antifluorite Na2Se [Fm-3m], (110) in-plane biaxial strain of +1%; PBEsol (remark: without LO-TO splitting); maximum zone-center phonon frequency (no LO-TO splitting): 181 cm^-1
zincblende CdS, +3% biaxial strain in (111), no Poisson relaxation; PBE (remark: without LO-TO splitting); maximum zone-center phonon frequency (no LO-TO splitting): 198 cm^-1; vs expt.: CdS (F-43m): highest zone-centre phonon 246 cm⁻¹ (film, 4.1 nm, 100 K, in situ resonant Raman)
Ge2Si [I-4m2], (001) in-plane biaxial strain of +2%; LDA (remark: without LO-TO splitting); maximum zone-center phonon frequency (no LO-TO splitting): 388 cm^-1
AuTi3C [Pm-3m]; MACE-MPA-0 (machine-learned potential) (remark: without LO-TO splitting); maximum zone-center phonon frequency (no LO-TO splitting): 460 cm^-1